Calculated properties

WC predicts that a neutral vacant selenium site in clausthalite (lead(II) selenide) (cell size N_atoms = 32) (remark: doubtful: the moment doesn't fit the electron count, so bands are partly filled on this k-mesh) has a M_tot per cell of 0.741 μ_B and a largest single-site spin moment (m_max) of 0.088 μ_B. HSE06@PBE predicts that the (010) surface of Na2LiN3O6 (Imm2) (5.1 Å film) has a computed bandgap energy of 4.4 eV. r²SCAN predicts that a neutral vacant aluminum site (next to 7 Al and 5 Ni) in Ni₃Al₅ (C2/m) (cell size N_atoms = 32) has an average DOS within approximately ±0.4 eV of the Fermi level of 0.394 states/eV per atom. r2SCAN+rVV10 predicts that a sheet of BiSbSe2Te (R3m) (3 layers) has a computed bandgap energy of 0.8 eV. Measurements on bulk BiSbSe2Te (alloy, R-3m) find a band gap of 0.26 eV (5 K, onset of infrared transmittance). GGA-PBEsol predicts that titanium-site vanadium in rhombohedral barium titanium oxide (+1% biaxial strain in the (0001) plane, 1/7 doping) has a substitution energy E_sub of 2.5 eV. PBE+D3 predicts that LuLaTe₆ (Amm2) has an average DOS within approximately ±0.2 eV of the Fermi level of 0.240 states/eV per atom. PBEsol+D3(BJ) gives As substituting for Se (site 2 of 3) in SnSSe (P3m1) (1 in 12) (remark: doubtful: it includes the strain energy of another functional's geometry) a substitution energy E_sub of 1.5 eV. LDA predicts that a neutral vacant chromium site in MoCr₂Si₆ (C222) (relative to the pure elements, supercell of 36 atoms) (remark: doubtful: it includes the strain energy of another functional's geometry) has a formation energy E_f of 2.9 eV.